Calculated properties

At the DFT (r2SCAN) level, hexagonal RaAl(BO3)F2 in P-62c shows a basal-plane hole effective mass of 4.6 m_0 and a c-axis hole mass m_h,c of 23 m_0.
According to DFT (r2SCAN), trigonal Ca2Pd3AuIn2 in P3m1 has a Pd 4d orbital occupancy per atom of 9.5, an occupied Pd 4d band centre relative to E_F of -2.85 eV, an Au 5d orbital occupancy per atom of 9.7, an occupied Au 5d band centre relative to E_F of -4.83 eV, an In 5s orbital occupancy per atom of 1.4 and an occupied In 5s band centre relative to E_F of -5.67 eV.
According to DFT (r2SCAN), tetragonal BaSr3Zn4 in P4/mmm has an unscreened free-carrier plasma energy ħω_p of 4.22 eV, a lowest principal unscreened plasma frequency of 4.04 eV, a lowest plasmon energy of 9.19 eV, a negative of the ratio of the real to the imaginary part of the permittivity at 633 nm of 0.66, a total solar absorptance of an opaque surface of 32 % and a luminous transmittance T_lum for a 10 nm thin film of 39 %.
According to r2SCAN+rVV10, orthorhombic Rb2ZrTiS5 in Cmc21 has a mean Bader basin volume V_Bader of Rb of 26.9 Å^3, a mean Bader basin volume V_Bader of Zr of 13.3 Å^3, a mean Bader basin volume V_Bader of Ti of 10.3 Å^3 and a mean Bader basin volume V_Bader of S of 34.2 Å^3.
At the DFT (r2SCAN) level, LaPd2Au in Pmma shows a DOS at the Fermi level (SOC included) of 0.27 per eV per atom.
Experiment gives PbO (phase not stated) a bulk modulus of 23.1 GPa. According to r2SCAN+rVV10, hexagonal PbO (lead monoxide) in P63mc has a bandgap pressure coefficient α_P of -67.9 meV/GPa, a theoretical hydrostatic deformation potential of the gap (dE_g/dlnV) of 1.79 eV, a theoretical direct band gap deformation potential ∂E_g,dir/∂ln V of 0.91 eV and a bulk modulus B of 26.3 GPa.
According to DFT (r2SCAN), tetragonal Ba4Tc3O10 in I4/mmm has a formation enthalpy of -2.5 eV per atom.
According to DFT (r2SCAN), monoclinic LiPrO2 in P21/c has a shear modulus μ of 60.8 GPa, a modulus of elasticity in tension of 155 GPa, a Poisson's coefficient ν of 0.27, a D_calc of 5.87 g/cm3, a bulk modulus B of 108 GPa and an A^U of 0.61.
According to DFT (r2SCAN), triclinic Zr6PdN in P-1 has an atomic volume of 20 Å^3/atom.
At the DFT (r2SCAN) level, tetragonal Rb2BaOsO4 in I-4 shows a Rb 4p orbital occupancy per atom of 5.9, an occupied Rb 4p band centre relative to the VBM of -11.13 eV, a Ba 5p orbital occupancy per atom of 5.9, an occupied Ba 5p band centre relative to the VBM of -13.25 eV, an Os 5d orbital occupancy per atom of 5.6 and an occupied Os 5d band centre relative to the VBM of -3.69 eV.
According to r2SCAN+rVV10 shifted to the HSE06 gap, trigonal Ba6N3H2Cl in P-3m1 has a n_⊥c (λ = 589 nm) of 2.59 and a refractive index along the c axis at 589 nm of 2.60.
According to hybrid DFT (HSE06), Li2S2O6·2H2O in Pnma has a theoretical min. direct gap of 7.40 eV and a theoretical E_g^SOC of 7.40 eV.
According to r2SCAN+rVV10, trigonal CdZrCl6 in P-31m has an average Cd Bader charge of 1.20 e, an average Zr Bader charge of 2.45 e and an average Cl Bader charge of -0.61 e.
At the r2SCAN+rVV10 level, Cs2ZnZrS4 in Fddd shows a theoretical min. direct gap of 3.41 eV.
According to DFT (r2SCAN), tetragonal Ta2RuPd in P4/mmm has an absorption cross section per unit volume of a small sphere in water from 400 to 700 nm of 12 μm²/μm³ and an absorption cross section per unit volume of a small sphere in water from 700 to 1350 nm of 4.0 μm²/μm³.
At the hybrid DFT (HSE06) level, NiI3 in R-3 shows a theoretical E_gap of 0.0 eV.
In the lab, SiP2O7 (P21/c) shows a volume of 10.88 Å³/atom (diffraction). At the DFT (r2SCAN) level, monoclinic silicon diphosphate shows an atomic volume of 11 Å^3/atom.
According to r2SCAN+rVV10 shifted to the HSE06 gap, triclinic CaMo2O5(SeO3)2 in P-1 has a long-wavelength refractive index of 2.08, a high-frequency relative permittivity of 4.34, a refractive index at 589 nm of 2.16, a birefringence in the long-wavelength limit of 0.175, a birefringence value (Δn) at λ = 589 nm of 0.212 and an Abbe number of 19.
According to DFT (r2SCAN), orthorhombic BaSn2O3 in Imma has a C44 of 4.6 GPa, a C55 of 1.7 GPa and a C66 of 25.1 GPa.
According to hybrid DFT (HSE06), Nd(OH)3 in P63/m (remark: 4f levels left out) has a theoretical min. direct gap of 5.41 eV.
According to DFT (r2SCAN), La2YZn2Ga2 in R-3m has a mean Bader basin volume V_Bader of La of 26.4 Å^3, a mean Bader basin volume V_Bader of Y of 16.9 Å^3, a mean Bader basin volume V_Bader of Zn of 20.4 Å^3 and a mean Bader basin volume V_Bader of Ga of 23.7 Å^3.
At the DFT (r2SCAN) level, monoclinic VRh8Ga2 in C2/m shows a Fermi-level DOS projected onto V 3d orbitals (per eV per V atom) of 0.72, a Fermi-level DOS projected onto Rh 4d orbitals (per eV per Rh atom) of 0.88, a Fermi-level DOS projected onto Ga 4s orbitals (per eV per Ga atom) of 0.038 and a Fermi-level DOS projected onto Ga 4p orbitals (per eV per Ga atom) of 0.16.
At the DFT (r2SCAN) level, Hf2ZrMn in P4/mmm shows a theoretical E_gap of 0.0 eV.
At the DFT (r2SCAN) level, ScNiIn2 in I4/mmm shows a density of states at the Fermi level of 0.66 per eV per atom.
At the DFT (r2SCAN) level, orthorhombic La2Mg4RuCu in Amm2 shows a ρλ along the worst axis of 28.9 ×10⁻¹⁶ Ω m².
At the DFT (r2SCAN) level, ZrTiSi in I4/mmm shows a d ln M/d ln V of 1.29 and a bulk modulus B of 133 GPa.
According to r2SCAN+rVV10, rhombohedral InGa4Sb5 in R3m has a Sb 5s orbital occupancy per atom of 1.4, an occupied Sb 5s band centre relative to the VBM of -9.76 eV, a Sb 5p orbital occupancy per atom of 3.4 and an occupied Sb 5p band centre relative to the VBM of -3.08 eV.
According to DFT (r2SCAN), hexagonal YFeNi4 in P-6m2 has a smallest nickel–nickel separation d_min of 2.40 Å, a nearest-neighbour Fe–Ni distance of 2.41 Å and a nearest-neighbour Y–Fe distance of 2.85 Å.
According to DFT (r2SCAN), tetragonal Y4RuRh2 in I4/mmm has an interband ε_2 at 3 eV of 12 and an interband ε_2 at 5 eV of 8.7.
At the DFT (r2SCAN) level, triclinic Ta2Nb4W in P-1 shows a C45 of -6.5 GPa, a C46 of -11.9 GPa and a C56 of 1.2 GPa.
According to DFT (r2SCAN), tetragonal NaSrZn2F8 in I-4 has an average Na Bader charge of 0.92 e, an average Sr Bader charge of 1.73 e, an average Zn Bader charge of 1.59 e and an average F Bader charge of -0.73 e.
According to r2SCAN shifted to the HSE06 gap, trigonal InAlF6 in P-31c has a long-wavelength refractive index of 1.44, a high-frequency relative permittivity of 2.08, a refractive index at 589 nm of 1.45, a birefringence in the long-wavelength limit of 0.005, a birefringence value (Δn) at λ = 589 nm of 0.005 and an Abbe number of 100.